DFT results

Crystal, Space group, Case, measured, Functional, Remark, Mean atomic volume [Å^3/atom]
Zr2TiRh3, P4/mmm, -, -, LDA, -, 15.8
MgCdVO4, Cm, -, -, r2SCAN+D3(BJ), -, 12.1
MgTiCuIn, P4mm, -, -, PET-OMat-S (machine-learned potential), -, 17.9
laitakarite (Bi4Se3), -, +3% biaxial strain in the (0001) plane, unstrained Bi4Se3 (R-3m): volume 30.08 Å³/atom (diffraction), rVV10, -, 32.6
BaO2, Cmcm, -, BaO2 (I4/mmm): volume 16.33 Å³/atom (diffraction), HSE06, doubtful: it relaxed to a cell whose proportions differ from the given one's by over 8%, 20.8
YMoC2, P63/mmc, -, -, GGA-PBEsol, -, 12.2
InAlAsSb, Pmm2, -1.2% biaxial strain in the (100) plane, -, GGA-PBEsol, -, 28.0
SrPdSi, P63/mmc, -, -, r²SCAN, -, 23.6
Ti2CuAg3, P-6m2, -1.5% biaxial strain in the (11-20) plane, -, TM, -, 15.5
NbNiAl2, Pmmn, -, -, N12, -, 14.5
CaSbO2Cl, P21/m, -, -, PBEsol+D3(BJ), -, 17.9
Hf4AsGaN2, P-6m2, -, -, r2SCAN+SOC, -, 15.3
CaAl2Ge2, C2/m, -, "CaAl2Ge2 (P-3m1): volume 21.68 Å³/atom (293 K, diffraction)", GGA-PBEsol, -, 21.1
V5Mo, Cmmm, -, -, LDA, -, 13.0
Na2PbCdCl6, R3, -, -, r²SCAN, -, 26.6
SnSi11, P-4m2, -, -, GGA-PBEsol, -, 21.1
Ca2BiSbO6, R-3, -, -, GGA-PBEsol, -, 14.0
PbB2HfS6, R-3, -, -, MACE-MPA-0 (machine-learned potential), -, 22.0
BaSr2In3Sn3H3, R3, -, -, PBEsol+D3(BJ), -, 23.1
Rb3Cl2Br, P-3m1, -, -, r²SCAN, -, 37.8
SrMgGa4, P-6m2, -, -, GGA-PBEsol, -, 20.6
SrLaAg2P2, P-3m1, -, -, r²SCAN, -, 23.0
CaLaIrIn, Amm2, -, -, PET-MAD-S 1.6 (machine-learned potential), -, 26.9
SnPb3Te4, Pm-3m, -, -, r2SCAN+rVV10, -, 33.6
Ti2CN4, P-3m1, -, -, GGA-PBEsol, -, 10.3
CuInBi, P63mc, -, -, GGA-PBEsol, -, 23.2
vacancy-ordered double perovskite Cs2GeCl6, Fm-3m, -, volume 29.56 Å³/atom (diffraction), HSE06, -, 32.0
SrIn2Se4, I422, -, -, rMS-RPBEl, -, 31.2
Sc4S7O, Cm, -, -, SevenNet-0 (machine-learned potential), doubtful: it relaxed to a cell whose proportions differ from the given one's by over 8%, 18.9
MgZn5O6, P31m, -, -, PET-MAD-S 1.6+D3(BJ) (machine-learned potential), -, 11.7
InZnF3, Pm-3m, -, -, r²SCAN, -, 14.0
Ti2W, Cmcm, -, -, HSE06, -, 16.4